## CuTeY₂ in Cmcm
HSE results
density: 5.99 g/cm³
energy above competing phases: 35 meV/atom

## Ca2Hf7O16 in R-3, interstitial Mg
r²SCAN results
binding energy of one added Mg atom: -3.13 eV
voltage for one added Mg atom: -1.57 V
volume that one added Mg atom takes up: 6.0 Å³
change of the cell's net moment with one Mg atom added: 2 μB

## BHf₄N₂ in C2/m, (001) slab, slab: large
RPBE results
adsorption energy of H by RPBE: -1.23 eV
adsorption energy of Cl by RPBE: -3.10 eV
adsorption energy of H less that of Cl by RPBE: 1.87 eV

## Si₁₉Te₈ in R3c, bismuth on the silicon site
the study of a defect (r²SCAN, against HSE06's band edges) results
defect's formation energy in mid-gap, under the growth that favours it: 1.45 eV

## Ti3Nb2Ge3 in P63/mcm
r²SCAN results
formation energy: -0.64 eV per atom

## C₄N₆ in Cmce
r²SCAN results
bulk modulus: 6 GPa

## YInS3 in P21/m
an optimally tuned hybrid (PBE-based) results
tuned share of exact exchange at short range: 32.5 %
spread of the Wannier function that it's tuned on: 2.10 Å²

## O₆Si₂Sn in C2/c
r²SCAN results
density: 4.12 g/cm³
energy above competing phases: 51 meV/atom
cohesive energy: 5.85 eV/atom

## Al₂Fe₃Y in Cmmm
r²SCAN results
volume: 16.0 Å³ per atom

## Cu₃LaSi₂ in C2/m
r²SCAN results
formation energy: -0.46 eV per atom

## Ba₆Fe₄La₂O₁₅ in Cc
r²SCAN+U results
remark: the magnetic order is undecided
largest atomic moment: 3.84 μB
magnetisation: 0.27 T
lead of parallel spins over the best other order: -59 meV per magnetic atom

## Pt₈RbY₃ in R3m
r²SCAN results
formation energy: -0.90 eV per atom

## DyN₂Ta in Pnma, (112) slab
r²SCAN results
surface energy: 1.74 J/m²

## minrecordite (C₂CaO₆Zn)
r²SCAN+U results
bulk modulus: 106 GPa

## F₃₆PdY₁₁ in P1
r²SCAN results
formation energy: -4.17 eV per atom

## AlIn₃P₄ in P4̄3m
HSE results
theoretical least direct gap: 2.07 eV
theoretical band gap with spin-orbit coupling: 2.04 eV
measured: AlIn3P4 (alloy, P63mc): band gap 2.05 eV (nanostructure, 300 K, cathodoluminescence)